Simulation summary

CMn3Sn (Pm-3m) by DFT-PBEsol => DOS within ~0.4 eV of EF 0.814 states/eV per atom, spin polarization ratio near the Fermi energy -30.01 %, maximum local spin moment 0.959 μB; vs experiment: ordered moment = 2.4 μB (cubic antiperovskite, powder, for Mn, neutron diffraction)
HfMn2Nb (Fm-3m), (110) surface, film 4.3 angstroms in thickness by PBEsol+SOC => work function Φ 4.07 eV
Co2PtTe4 (Fd-3m), neutral Te interstitial, 28-atom cell, from the pure elements by DFT-PBEsol => formation enthalpy 2.89 eV
AlPtSc (Pnma) by HSE12s+SOC => calculated electronic band gap 0.00 eV